gallium sesquioxide (R-3), ε_[0001] = -2.4%, uniaxial | PBEsol | unit-cell edge length a 5.056 Å | unit-cell parameter c 13.57 Å | density ρ 6.217 g cm⁻³ | mean distance to the closest neighbouring atom 1.911 Å | shortest O–neighbor distance in the first coordination shell 1.893 Å | distance from O to its farthest first-shell neighbor 2.172 Å [measured: unstrained Ga2O3 (α, R-3c): density = 6480 kg/m³, or 6.48 g/cm³]
ScGe2SbTe5 (P3m1), -0.5% uniaxial strain along [1-100] | rev-vdW-DF2 | unit-cell edge length a 4.199 Å | unit-cell parameter c 17.09 Å | density ρ 6.026 g cm⁻³ | mean distance to the closest neighbouring atom 2.925 Å | shortest Sc–neighbor distance in the first coordination shell 2.883 Å | distance from Sc to its farthest first-shell neighbor 3.016 Å
Ag2CuSn (P3m1) | r²SCAN | unit-cell edge length a 3.066 Å | unit-cell parameter c 8.905 Å | density ρ 9.115 g cm⁻³ | mean distance to the closest neighbouring atom 2.746 Å
Na2MnSi2O6 (Fdd2) | PBE+U | unit-cell edge length a 7.234 Å | cell length b 22.02 Å | unit-cell parameter c 7.655 Å
Ta4CN (P312) | PBEsol | unit-cell edge length a 5.315 Å | unit-cell parameter c 9.825 Å | density ρ 15.54 g cm⁻³ | mean distance to the closest neighbouring atom 2.155 Å | shortest Ta–neighbor distance in the first coordination shell 2.153 Å | distance from Ta to its farthest first-shell neighbor 2.163 Å
NbWAl6 (P4/mmm), under 12 GPa pressure | r²SCAN | unit-cell edge length a 3.730 Å | unit-cell parameter c 8.201 Å | density ρ 6.384 g cm⁻³ | mean distance to the closest neighbouring atom 2.637 Å | shortest Al–neighbor distance in the first coordination shell 2.637 Å | distance from Al to its farthest first-shell neighbor 2.793 Å
β-tungsten monoboride, ε_[001] = +0.75%, uniaxial | r²SCAN | unit-cell edge length a 3.159 Å | cell length b 8.440 Å | unit-cell parameter c 3.123 Å | density ρ 15.53 g cm⁻³ | mean distance to the closest neighbouring atom 2.103 Å | shortest B–neighbor distance in the first coordination shell 1.876 Å [measured: WB (Cmcm): a = 3.135, b = 8.454, c = 3.066 Å (on the paper's own axes); unstrained WB (β, Cmcm): density = 16 g/cm³]
MnFeCr4S8 (F-43m) | PBEsol (remark: not the ground state) | unit-cell edge length a 9.876 Å | density ρ 3.966 g cm⁻³ | mean distance to the closest neighbouring atom 2.318 Å
HfWN2 (P-6m2), +1.5% uniaxial strain along [1-100] | r²SCAN | unit-cell edge length a 3.182 Å | unit-cell parameter c 10.20 Å | density ρ 14.64 g cm⁻³ | mean distance to the closest neighbouring atom 2.196 Å | shortest W–neighbor distance in the first coordination shell 2.167 Å | distance from W to its farthest first-shell neighbor 2.268 Å
yttrium monochloride (R-3m) | r2SCAN+D3(BJ) | unit-cell edge length a 3.734 Å | unit-cell parameter c 27.79 Å | density ρ 3.692 g cm⁻³ | mean distance to the closest neighbouring atom 2.761 Å | min. NN distance for Y 2.761 Å
Pb2SnTi3O9 (P4/mmm), under 4 GPa pressure | PBE | unit-cell edge length a 3.933 Å | unit-cell parameter c 11.80 Å | density ρ 7.470 g cm⁻³ | mean distance to the closest neighbouring atom 2.126 Å | shortest Sn–neighbor distance in the first coordination shell 2.764 Å | distance from Sn to its farthest first-shell neighbor 2.781 Å
AgLi3H8N4 (I-4) | PBEsol | unit-cell edge length a 4.875 Å | unit-cell parameter c 11.10 Å | density ρ 2.427 g cm⁻³ | mean distance to the closest neighbouring atom 1.309 Å
HoLaMn2Co8 (Immm) | PBE | unit-cell edge length a 4.892 Å | cell length b 8.027 Å | unit-cell parameter c 8.979 Å
Cr2Fe2C (P4/mmm), ε_[001] = +1%, uniaxial | PBE (remark: doubtful) | unit-cell edge length a 3.676 Å | unit-cell parameter c 3.873 Å | density ρ 7.224 g cm⁻³ | mean distance to the closest neighbouring atom 2.010 Å | shortest Cr–neighbor distance in the first coordination shell 1.937 Å | distance from Cr to its farthest first-shell neighbor 2.670 Å
SnSi6C7 (I-4m2), (001)-plane biaxial strain: -2% | PBE | unit-cell edge length a 3.098 Å | unit-cell parameter c 31.90 Å | density ρ 4.027 g cm⁻³ | mean distance to the closest neighbouring atom 1.906 Å | shortest C–neighbor distance in the first coordination shell 1.873 Å | distance from C to its farthest first-shell neighbor 2.119 Å
Mg6ZnS7 (R-3m), ε_[0001] = -1.5%, uniaxial | PBE | unit-cell edge length a 3.696 Å | unit-cell parameter c 62.13 Å | density ρ 2.953 g cm⁻³ | mean distance to the closest neighbouring atom 2.593 Å | shortest Mg–neighbor distance in the first coordination shell 2.600 Å | distance from Mg to its farthest first-shell neighbor 2.608 Å